Simulation summary

| Compound | Symmetry | System | Theory | Calculated band gap Eg [eV] | lab value |
|---|---|---|---|---|---|
| orthorhombic RuAl2 intermetallic | No. 70 | - | r2SCANh | 0.60 | band gap = 0.3 eV (polycrystal, 95% dense, Arrhenius fit of resistivity above 500 K) |
| trigonal Cu2Pt3 intermetallic | No. 164 | in the Cu2Al3 lattice | r²SCAN | 0.00 | - |